Simulation summary

formula & symmetry & case & method & remark & result & expt. \\
\hline
CsGaS$_{2}$-mC16 & C2/c, No. 15 & (001) plane strained biaxially by +1.2% & DFT (PBE) & - & volume 33.7 Å³/atom & unstrained CsGaS2 (C2/c): volume = 30.83 Å³/atom (diffraction) \\
SnSi$_{6}$C$_{7}$ & R3m, No. 160 & under an applied pressure of 4 GPa & DFT (PBE) & - & calculated direct gap E$_{g}$,dir 2.298 eV & - \\
rutile NbO2 & P42/mnm & - & DFT (PBEsol) & - & mass density 5.932 g cm⁻³; nearest-neighbor distance averaged over all atoms 2.012 Å; a-axis lattice constant 4.924 Å; cell parameter along the c axis 2.883 Å; mean Nb-site bond distance (CN = 6) 2.043 Å & density = 5.9 g/cm³ (rutile type), a = 4.84, c = 2.99 Å (rutile type, powder) \\
ordered GaAs$_{0.8}$Sb$_{0.2}$ & Cm, No. 8 & [010] axis strained uniaxially by +1.5% & GFN1-xTB (tight binding) & - & volume 25.2 Å³/atom & - \\
Zr$_{2}$NbCN$_{2}$ & I4mm, No. 107 & - & DFT (PBEsol) & - & electronic DOS in a window of about ±0.2 eV centered on the Fermi energy 0.302 states/eV per atom; direction-averaged Drude plasma frequency 6.592 eV; bare in-plane plasma frequency ω$_{p}$,ab 7.559 eV; Drude ħω_p (c-axis component) 4.014 eV; ρ × λ (directional average) 8.945 10⁻¹⁶ Ω m²; in-plane ρ$_{0}$ × λ (⊥ c) 7.021 10⁻¹⁶ Ω m² & - \\
Mo$_{3}$Ag & Pm$\bar{3}$m, No. 221 & lattice fixed to that of Mo$_{3}$Ni & DFT (PBE) & - & electronic DOS in a window of about ±0.2 eV centered on the Fermi energy 0.559 states/eV per atom; mean Fermi speed 6.864 10⁵ m/s & - \\
MgO & P4/mmm, No. 123 & - & rev-vdW-DF2 & - & volume 16.1 Å³/atom & MgO (Fm-3m): volume = 9.44 Å³/atom (diffraction) \\
Na$_{5}$Sb$_{5}$P$_{6}$H$_{2}$ & Cm, No. 8 & +3% shear, axes [100] and [010] & DFT (PBE) & - & calculated bandgap energy 0.42 eV & - \\
ordered Sn$_{0.5}$Si$_{0.5}$O$_{2}$ & P2$_{1}$, No. 4 & - & DFT (PBEsol) & - & formation energy from the elements -2.08 eV atom⁻¹ & - \\
SrAg$_{2}$ZrTe$_{4}$ & Cmm2, No. 35 & - & DFT (PBE) & - & volume 32.8 Å³/atom & - \\
AlCu & R$\bar{3}$m, No. 166 & under biaxial strain of +2.4% in the (10$\bar{1}$0) plane, other dimensions fixed & PET-MAD-S 1.6 (machine-learned potential) & - & strain energy per atom 11.68 meV per atom; mean in-plane stress (negative in compression) 5.518 GPa & - \\
BaPbZr2O6 & Amm2 & -1% biaxial strain in the (100) plane & DFT (PBEsol) & - & strain energy per atom 3.177 meV per atom; mean in-plane stress (negative in compression) -3.283 GPa & - \\
B2 CoAl & Pm-3m & +2% uniaxial strain along [111], other dimensions held & MACE-MPA-0 (machine-learned potential) & - & lowest zone-center optical phonon frequency (negative if imaginary) 257.5 cm-1 & - \\
Sn$_{4}$S$_{3}$Se$_{4}$Te & P3m1, No. 156 & lattice fixed to that of W$_{4}$S$_{3}$Se$_{4}$Te & DFT (LDA) & - & electronic DOS in a window of about ±0.4 eV centered on the Fermi energy 0.489 states/eV per atom & - \\
CuAl$_{3}$ & R$\bar{3}$m, No. 166 & - & DFT (LDA) & - & electronic DOS in a window of about ±0.2 eV centered on the Fermi energy 0.359 states/eV per atom & - \\
InTe & - & 2D sheet & PBE+D4 & - & lowest zone-center optical phonon frequency (negative if imaginary) 27.17 cm-1 & - \\
LiTaS3 & R3c & - & DFT (PBE) & doubtful & ⟨ε$_{∞}$⟩ 14.27; directionally averaged long-wavelength refractive index 3.777 & - \\
Pb$_{2}$HfZrO$_{6}$ & P4/mmm, No. 123 & - & MACE-MPA-0 (machine-learned potential) & without LO-TO splitting & top zone-centre optical mode 768 cm-1 & - \\
WAsBr & - & 2D sheet, biaxially strained in plane by -0.5% & DFT (PBEsol) & - & strain energy per atom 0.631 meV per atom; avg. in-plane σ$_{2D}$ (tension > 0) -0.581 N/m & - \\
Ca$_{2}$BiTaO$_{6}$ & P4/mmm, No. 123 & - & BLYP & - & volume 15.8 Å³/atom & - \\
anti-Ruddlesden–Popper Ca$_{4}$As$_{2}$O & I4/mmm, No. 139 & [001] axis strained uniaxially by -1% & PBE+D3 & - & m$_{e}$* 0.26 mₑ & - \\
La$_{2}$ScTiO$_{6}$ & P4/mmm, No. 123 & under an applied pressure of 4 GPa & DFT (PBE) & - & ΔV/V$_{0}$ -2.275 % & - \\
ZnGeN$_{2}$ & P$\bar{6}$m2, No. 187 & - & DFT (r2SCAN) & - & electronic DOS in a window of about ±0.2 eV centered on the Fermi energy 0.335 states/eV per atom; mean Fermi speed 3.368 10⁵ m/s & - \\
Tl$_{3}$BrI$_{2}$ & P4/mmm, No. 123 & - & DFT (LDA) & - & volume 32.5 Å³/atom & - \\